{"formula": "TaAgPtZn", "sg": "I-4m2", "case": "constrained to the TaRhPtZn lattice", "xc": "r²SCAN", "lowest optical phonon at the zone centre (negative if imaginary) [cm⁻¹]": 126.2}
{"formula": "BaSrCa2O2S2", "sg": "P3m1", "xc": "MACE-MPA-0 (machine-learned potential)", "remark": "without LO-TO splitting", "highest zone-center phonon [cm⁻¹]": 525}
{"formula": "Cs4Sn4Br5Cl7", "sg": "Pm", "xc": "AM05", "hole mass (harmonic mean over directions) [m_e]": 1.560}
{"formula": "Ga2BP3", "sg": "P3m1", "case": "+2.4% uniaxial strain along [0001], other dimensions held", "xc": "r²SCAN", "calculated band gap [eV]": 1.1}
{"formula": "LaTeF", "sg": "P6_3/mmc", "case": "constrained to the LaSeF lattice", "xc": "HSE", "calculated smallest direct gap [eV]": 1.412}
{"formula": "CaTlAlS4", "sg": "Cmcm", "xc": "B3LYP", "calculated band gap [eV]": 2.0}
{"formula": "fluorite-type CoSi2", "sg": "Fm-3m", "xc": "optB88-vdW", "volume [Å³ per atom]": 13, "experiment": "volume 12.87 Å³/atom (diffraction)"}
{"formula": "SeF6", "sg": "Im-3m", "case": "at 8 GPa", "xc": "r²SCAN+D3(BJ)", "remark": "without LO-TO splitting", "highest zone-center phonon [cm⁻¹]": 780}
{"formula": "K2TlCl3", "sg": "Immm", "case": "+1.5% biaxial strain in the (100) plane", "xc": "DFT-LDA", "remark": "without LO-TO splitting", "highest zone-center phonon [cm⁻¹]": 165}
{"formula": "ScCuS2", "sg": "R3m", "xc": "GGA-PBEsol", "calculated band gap [eV]": 0.4, "experiment": "ScCuS2 (P3m1): band gap 2.05 eV (powder, diffuse reflection spectroscopy)"}
{"formula": "HfO2", "sg": "Pbcn", "xc": "r²SCAN+D3(BJ)-ATM", "mean electronic relative permittivity": 4.384, "long-wavelength refractive index (mean over directions)": 2.094, "experiment": "HfO2 (phase not stated): electronic permittivity 4 (from refractive index squared), refractive index 1.95 (infrared)"}
{"formula": "Ba2Pb3SnS6", "sg": "C2", "xc": "ωB97X", "calculated band gap [eV]": 5.8}
{"formula": "MgPtIn", "sg": "F-43m", "xc": "SOGGA", "remark": "without LO-TO splitting", "highest zone-center phonon [cm⁻¹]": 239}
{"formula": "Au2TeS", "sg": "Cmc21", "xc": "DFT-LDA", "volume [Å³ per atom]": 23}
{"formula": "Cs2AcLaS3O", "sg": "Pm", "xc": "PBEsol0", "calculated band gap [eV]": 4.0}
{"formula": "Ca6ZrSe8", "sg": "Fm-3m", "case": "+2.4% biaxial strain parallel to (111), zero out-of-plane strain", "xc": "HISS", "calculated smallest direct gap [eV]": 2.963}
{"formula": "Ti2Sn", "sg": "P6_3/mmc", "case": "+3% biaxial strain parallel to (0001), zero out-of-plane strain", "xc": "PET-OMat-S (machine-learned potential)", "lowest optical phonon at the zone centre (negative if imaginary) [cm⁻¹]": 65.02}
{"formula": "BiSc3Te6", "sg": "R3m", "xc": "r²SCAN+rVV10", "electron effective mass [electron masses]": 0.66}
{"formula": "CuAl2Se4", "sg": "I-42m", "xc": "LDA (VWN)", "density of states within about 0.2 eV of the Fermi level [states/eV per atom]": 0.568}
{"formula": "rock-salt TaC", "sg": "Fm-3m", "case": "under uniaxial strain of +3% in the [110] direction", "xc": "r²SCAN", "remark": "doubtful", "energy relative to the unstrained cell [meV/atom]": 13.99}
{"formula": "CaCdPH", "sg": "R-3m", "xc": "GGA-PBEsol", "electron effective mass [electron masses]": 0.49}
{"formula": "Mg2SSe", "sg": "I-42d", "case": "-3% biaxial strain in the (001) plane", "xc": "TPSS", "energy relative to the unstrained cell [meV/atom]": 7.003, "mean in-plane stress, positive in tension [GPa]": -1.570}
{"formula": "LuAlNb2O8", "sg": "Cm", "xc": "GGA-PBEsol", "remark": "doubtful", "hole mass (harmonic mean over directions) [m_e]": 4.617}
{"formula": "double perovskite Ba2GdSbO6", "xc": "r²SCAN", "largest spin moment on one atom [μB]": 6.739}
{"formula": "ZnSiAsP", "sg": "I2_12_12_1", "xc": "PET-MAD-S 1.6+D3(BJ) (machine-learned potential)", "volume [Å³ per atom]": 20}
{"formula": "Rh3PtAl4", "sg": "P4/mmm", "xc": "MACE-MPA-0 (machine-learned potential)", "formation energy [eV per atom]": -1.1}
{"formula": "LiSnSb", "sg": "P3m1", "xc": "HSE", "density of states within about 0.2 eV of the Fermi level [states/eV per atom]": 0.120}
{"formula": "CdHgZn2S4", "sg": "Cm", "xc": "Stillinger-Weber (force field)", "lowest optical phonon at the zone centre (negative if imaginary) [cm⁻¹]": 71.87}
{"formula": "SrCa3Pt4Ga2", "sg": "C2", "xc": "GGA-PBEsol", "bulk modulus [GPa]": 85}
{"formula": "Cu2ZnGeTe4", "sg": "I-4", "xc": "HSE", "volume [Å³ per atom]": 28}
{"formula": "WSeTe", "sg": "C2/m", "case": "-2% equibiaxial strain in (100)", "xc": "rVV10", "volume [Å³ per atom]": 24}
{"formula": "MgAs2O6", "sg": "P-31m", "xc": "EV93", "electron effective mass [electron masses]": 0.41}